Calculations on Sc$_2$InAlO$_6$ (Cm) with GGA-PBE yield a volume of 12.8 Å³/atom. With WC, we obtain for hexagonal yttrium sesquioxide(0001) (P-3m1) (5.9-Å-thick slab) a computed band gap of 3.93 eV. Measurements on bulk Y2O3 (Ia-3) find an optical gap of 5.61 eV (polycrystal, Tauc analysis of the UV absorption edge). Calculations on D019 Mg$_3$Sn(0001) (5.2-Å-thick slab) with GGA-PBEsol yield a surface energy per unit area of 0.61 J/m^2. With DFT-LDA, we obtain for N-site P in zirconium(III) nitride (P6$_3$/mmc) (with 25% phosphorus) a D(E) averaged from about 0.4 eV below to about 0.4 eV above E$_F$ of 0.441 states/eV per atom. With GGA-PBEsol, we obtain for RuNiAl$_2$(110) (P4/mmm) (4.2-Å-thick slab) a D(E) averaged from about 0.2 eV below to about 0.2 eV above E$_F$ of 0.848 states/eV per atom. Calculations on GeCSi$_6$ (Pm) with optB88-vdW yield a computed band gap of 0.00 eV. With PW91, we obtain for the (0001) surface of hcp Co (P63/mmc) (6.0 Å film) a workfunction of 5.02 eV. Experimentally, it has a work function of 5.2 eV (single crystal, (0001) face, angle-resolved photoemission). With PW91, we obtain for a neutral Ge-on-W antisite in W$_2$Ge$_3$ (I4/mmm) (supercell size: 25 atoms, chemical potential limit: Ge-rich) (remark: doubtful: it includes the strain energy of another functional's geometry) an E$_f$ of 2.53 eV. Calculations on P$_2$Te$_3$(010) (Pnma) (3.8-Å-thick slab) with DFT-LDA yield a conduction band minimum below the vacuum level of 4.05 eV. With GGA-PBE, we obtain for a slab cut parallel to the (100) plane of Al$_2$Cu (t ≈ 9 Å, outermost Al atoms replaced with Ir) a mean nearest-neighbour distance of 2.390 Å, a thickness d from the bottommost to the topmost atom of 7.108 Å and a nearest-neighbour separation between a substitutional atom and the host film of 2.348 Å. Calculations on Cl substituting for O (site 3 of 4) in MgZnW2O8 (P2) (1 in 16) with GGA-PBEsol yield a total magnetization of the cell of 1 μ_B and a maximum site-projected spin moment of 0.593 μ_B. Calculations on stannic selenide(110) (I-42d) (13.4-Å-thick slab) with PW91 yield a conduction band minimum below the vacuum level of 5.00 eV. In experiments on SnSe2 (P-3m1), the electron affinity is 5.18 eV (n-type). With GGA-PBEsol, we obtain for TaNb$_2$Ru$_9$ (P-3m1) a volume of 14.3 Å³/atom. With DFT-LDA, we obtain for ordered PbS$_{0.5}$Se$_{0.5}$(100) (Pmn2$_1$) (4.3-Å-thick slab) (remark: doubtful: it includes the strain energy of another functional's geometry) a surface energy per unit area of 0.34 J/m^2. Calculations on layered hexagonal aluminium nitride(0001) (P6$_3$/mmc) (18.8-Å-thick slab) with DFT-LDA yield an ionization energy of 5.40 eV. Experimentally, AlN (P63mc) has an ionisation energy of 9.5 eV (air-exposed epitaxial film, unchanged after sputter and anneal, synchrotron ARUPS). With GGA-PBE, we obtain for Sb-site Cd (5-fold site) in a sheet of diantimony trisulfide (with 8.33% cadmium) a thickness d from the bottommost to the topmost atom of 5.129 Å, a ⟨d$_{NN}$⟩ (dopant site, 5-fold coordination) of 2.698 Å and a relative change in area per atom of -2.559 %. Calculations on a neutral B vacancy defect (next to 4 P) in B$_3$P$_2$As (I-4m2) (30-atom simulation cell) with GGA-PBEsol (remark: doubtful: the moment doesn't fit the electron count, so bands are partly filled on this k-mesh) yield a total magnetization of the cell of 0.653 μ_B and a maximum site-projected spin moment of 0.050 μ_B. Calculations on Ta$_2$W$_2$Mo (Cm) with r2SCAN meta-GGA yield a ΔH$_f$ of -0.09 eV/atom. With GGA-PBE, we obtain for ordered TiSi$_{0.875}$Ge$_{0.125}$ (P2/m) a D(E) averaged from about 0.4 eV below to about 0.4 eV above E$_F$ of 0.599 states/eV per atom. With DFT-LDA, we obtain for P substituting for O (next to 3 Ga) in In2GaAlO6 (P-6m2) (4.17% P) (remark: doubtful: the moment doesn't fit the electron count, so bands are partly filled on this k-mesh) a computed occupied-unoccupied gap of 0.000 eV. Calculations on ZrMo$_2$N$_3$(10-10) (P6$_3$22) (13.0-Å-thick slab) with DFT-LDA yield a surface energy per unit area of 2.58 J/m^2. With GGA-PBE, we obtain for the (010) surface of Cd5HgSe3Te3 (Cm) (13.4 Å film) (remark: doubtful: it includes the strain energy of another functional's geometry) a surface energy per unit area of 0.19 J/m^2. With optB88-vdW, we obtain for hexagonal nickel monoantimonide a D(E) averaged from about 0.4 eV below to about 0.4 eV above E$_F$ of 0.554 states/eV per atom. With PET-OMat-S (machine-learned potential), we obtain for half-Heusler HfNiSi a minimum optical phonon frequency ω$_{min}$ at the Γ point (imaginary modes negative) of 241.6 cm-1.